r²SCAN predicts that a two-dimensional crystal of CdI2-type magnesium iodide (3 layers) has an ionization energy of 6.72 eV. HSE06@PBE gives the (110) surface of ZnTe [F-43m] (19.7 Å film) an ionization energy of 5.65 eV. When it is measured, the ionisation energy is 5.75 eV ((110) face). HSE06@PBE predicts that a two-dimensional crystal of monoclinic Ge3Si3P4As2 [Cm, monoclinic] (1 layer) (remark: doubtful) has an ionization energy of 5.83 eV. PBEsol gives a S_Se (q = 0) center in a sheet of HfSSe (under +2.4% of biaxial strain in its plane, 36-atom cell) (remark: doubtful) an ionization energy of 6.05 eV. revPBE+D3 predicts that a (010)-oriented surface of monoclinic InGaAl2Sb4 [Cm, monoclinic] (4.4 Å film) has an ionization energy of 4.69 eV. r²SCAN predicts that the (010) surface of SnGeSiN4 [P21/m] (4.7 Å film) has an ionization energy of 5.98 eV. PBE gives the (10-10) surface of GaSc2N3 [P-3m1] (5.5 Å film) an ionization energy of 5.33 eV. PBEsol predicts that the (111) surface of Cu2O [Pn-3m] (7.3 Å film) has an ionization energy of 4.89 eV. In the lab, the (111) surface of Cu2O (Pn-3m) shows an ionisation energy of 5.54 eV (cuprite, simple cubic, (111) face, 300 K, photoemission with 6 eV laser light).